Simulation summary

NbW2Si6 (C222) was studied in PET-MAD-S 1.6 (machine-learned potential), where its formation energy equals -0.33 eV/atom. Within HSE06, BaZn2 (P6/mmm) is found to have a formation energy of -0.17 eV/atom. BaCdSn (P6_3/mmc) was studied in r2SCAN+SOC, where its formation energy equals -0.67 eV/atom. Within LDA, TiMoN (P31m) (remark: doubtful: it includes the strain energy of another functional's geometry) is found to have a formation energy of -1.23 eV/atom. Sc2NiGa3 (P3m1) was studied in r2SCAN+rVV10, where its formation energy equals -0.68 eV/atom. Within MACE-MPA-0 (machine-learned potential), La3O2S (P-3m1) is found to have a formation energy of -2.65 eV/atom. Within PBEsol, Sn4SSe3 (R-3m) is found to have a formation energy of -0.45 eV/atom. Within LDA, Cu2AuIn (P4/mmm) is found to have a formation energy of -0.07 eV/atom. Within GAM, K2TlInI4 (P2/m) (remark: doubtful: it includes the strain energy of another functional's geometry) is found to have a formation energy of -1.12 eV/atom. ThCr2Si2-type BaZn2P2 was studied in MS1, where its formation energy equals -0.68 eV/atom. Within BLYP, Sn5Te (C2/m) (remark: doubtful: it includes the strain energy of another functional's geometry) is found to have a formation energy of 0.30 eV/atom. Within LDA, CaPtCuGe2 (I-4m2) is found to have a formation energy of -0.61 eV/atom. Within HSE06, ZnInGaGeN4 (Pm) is found to have a formation energy of -0.15 eV/atom. TiAg2 (P4/nmm) was studied in PBEsol, where its formation energy equals -0.05 eV/atom. Cu2OSe (Cc) was studied in r2SCAN+rVV10 (remark: doubtful: it includes the strain energy of another functional's geometry), where its formation energy equals -0.34 eV/atom. Within r2SCAN, SrCaAuBi (F-43m) is found to have a formation energy of -0.94 eV/atom. Rh2AgSn (Fm-3m) was studied in rev-vdW-DF2, where its formation energy equals -0.09 eV/atom. Ru3CdAl4 (Pmmm) was studied in TM (remark: doubtful: it includes the strain energy of another functional's geometry), where its formation energy equals -0.46 eV/atom. In the lab, Sc2O2S (hexagonal, P63/mmc) shows a formation enthalpy of -1828 kJ/mol, or -3.789 eV/atom (298 K). Sc2O2S (P-3m1) was studied in LAK, where its formation energy equals -3.36 eV/atom. Nb2WC2 (R3m) was studied in r2SCAN+SOC, where its formation energy equals -0.46 eV/atom. Ti2CS (R3m) was studied in SCAN, where its formation energy equals -1.40 eV/atom. Within r2SCAN, NaTlSe2 (P-6m2) is found to have a formation energy of -0.66 eV/atom. Within HSE06, Mg3Sc4Cu (P4/mmm) is found to have a formation energy of -0.10 eV/atom. Experiment gives CuInS2 (I-42d) a formation enthalpy of -222 kJ/mol (give or take 0.034, from 902 to 1,110 K, by Knudsen-cell mass spectrometry). Within WC, CuAu-ordered CuInS2 is found to have a formation energy of -0.52 eV/atom.